First-principles data

With vdW-DF2, we obtain for Mn2ZnS3 (C2/c) (remark: not the ground state; doubtful: it includes the strain energy of another functional's geometry) an energy relative to the Immm order of -12.70 meV/atom. Calculations on tetragonal SrCaTi2O6 (P4mm) (+3.6% biaxial strain in the (001) plane) with PBEsol yield a mean electron effective mass of 0.58 electron masses. Calculations on trigonal Ga2AlN3 (P3m1) (+4.5% shear strain between [1-100] and [0001]) with WC yield a hole mass (harmonic mean over directions) of 0.456 m_e. Calculations on tetragonal HfTa2C3 (I4/mmm) (+0.8% uniaxial strain along [100]) with PBE yield a volume of 11.7 Å³ per atom. With r2SCAN, we obtain for Na3ScF6 (P21/c) a lattice constant a of 5.516 Å, a lattice constant b of 5.782 Å, a lattice constant c of 9.643 Å, a density of 2.958 g/cm³, a mean distance to the nearest neighbour of 2.090 Å and a β of the conventional cell of 123.7 °. In experiments on it, a = 5.595 Å (single crystal, single-crystal X-ray diffraction, on the paper's own axes) and the density is 2.87 g/cm³ (β, X-ray density, X-ray diffraction). Calculations on hexagonal MgMnRu3O8 (P63mc) with PBE+U yield a volume of 11.8 Å³ per atom. With PBEsol, we obtain for BaCrSb2 (I4/mmm) (at 3 GPa) a volume of 27.1 Å³ per atom. Calculations on Sb2Te3 (C2/c) (at 2 GPa) with rev-vdW-DF2 yield a calculated band gap of 0.00 eV. In the lab, Sb2Te3 (R-3m) at ambient pressure shows a band gap of 0.3 eV (300 K). With PBE, we obtain for cubic Sr7CaTi8O24 (Pm-3m) (-0.5% biaxial strain in the (111) plane) (remark: doubtful) a hole mass (harmonic mean over directions) of 1.164 m_e. With PBE+U, we obtain for VBi2FeO6 (C2/c) a volume of 13.0 Å³ per atom. With PBEsol, we obtain for TaRuO4 (Pmmm) a volume of 11.1 Å³ per atom. With optB88-vdW, we obtain for Li5AgO2S (P4/mmm) a lowest optical phonon at the zone centre (negative if imaginary) of 102.8 cm⁻¹. With PBEsol, we obtain for Ti2CSn MAX phase (P63/mmc) (-0.8% biaxial strain in the (0001) plane) a volume of 14.4 Å³ per atom. With LDA, we obtain for NbWTi2O8 (Cm) a volume of 12.0 Å³ per atom. Calculations on K2NiF4-type Ca2GeO4 (at 15 GPa) with rigid-ion Morse (force field) yield a volume of 10.9 Å³ per atom. In experiments on Ca2GeO4 (Pnma) at ambient pressure, the volume is 14.46 Å³/atom (295 K, diffraction). With PBE, we obtain for trigonal InGaAlP3 (P3m1) (remark: doubtful: it includes the strain energy of another functional's geometry) a formation energy of -0.40 eV per atom. With PBE, we obtain for rhombohedral ScGa2AlO6 (R3) (-1.2% uniaxial strain along [0001]) (remark: doubtful) a hole mass (harmonic mean over directions) of 1.132 m_e. With PBEsol, we obtain for trigonal Zn2SSe (P3m1) (+3% biaxial strain in the (0001) plane) a volume of 21.7 Å³ per atom. With r2SCAN, we obtain for zinc-blende BP (F-43m) (-1.5% uniaxial strain along [111]) a volume of 11.5 Å³ per atom. Experiment gives unstrained BP (F-43m) a volume of 11.77 Å³/atom (diffraction). With vdW-DF-cx, we obtain for KNaCr2Se4 (C2/m) (spins alternating (100) planes) a net magnetic moment of 0.00 μB per atom. Calculations on monoclinic Cr3Se4 (C2/m) (+1.6% uniaxial strain along [010], other dimensions held) with PBE yield a mean distance to the nearest neighbour of 2.557 Å, a shortest distance from Se to its first shell of neighbours of 2.518 Å and a longest distance from Se to its first shell of neighbours of 2.672 Å. With SCAN, we obtain for Sn3C2Ge (P3m1) a density of states within about 0.4 eV of the Fermi level of 0.201 states/eV per atom. With LDA, we obtain for orthorhombic Ni2AlAs (Pmn21) (-0.8% biaxial strain in the (001) plane) a calculated band gap of 0.00 eV. Calculations on rhombohedral Zr4HfO10 (R-3m) (-1% biaxial strain in the (0001) plane) with HSEsol yield a calculated smallest direct gap of 5.364 eV. Calculations on orthorhombic PtNiGe2 (Pmn21) with r2SCAN yield a density of states within about 0.2 eV of the Fermi level of 0.291 states/eV per atom. With PBE, we obtain for orthorhombic HfZr2GeO8 (C222) a volume of 13.6 Å³ per atom. Calculations on a two-dimensional crystal of MgGeSe3 (on the lattice of CdGeSe3) with r2SCAN yield a density of states within about 0.2 eV of the Fermi level of 0.421 states/eV per atom. With PBEsol, we obtain for monoclinic IrNi3GeSi3 (Pm) a density of 8.511 g/cm³, a mean distance to the nearest neighbour of 2.316 Å, a lattice constant a of 5.235 Å, a lattice constant b of 3.369 Å, a lattice constant c of 5.809 Å and a β of the conventional cell of 90.13 °. Calculations on orthorhombic TiTaNi2Al4 (Pmm2) (+2.25% shear strain between [001] and [010]) with PBE (remark: doubtful: it includes the strain energy of another functional's geometry) yield an energy relative to the unstrained cell of 0.686 meV/atom. With MACE-MPA-0 (machine-learned potential), we obtain for Ag5BiS4 (Cmc21) (remark: without LO-TO splitting) a highest zone-center phonon frequency of 292 cm⁻¹. Calculations on monoclinic Bi2Sb (C2/m) with PBEsol yield a calculated band gap of 0.00 eV. With WC, we obtain for tetragonal Li4Ti2SnSiO10 (P-4m2) a calculated smallest direct gap of 3.371 eV.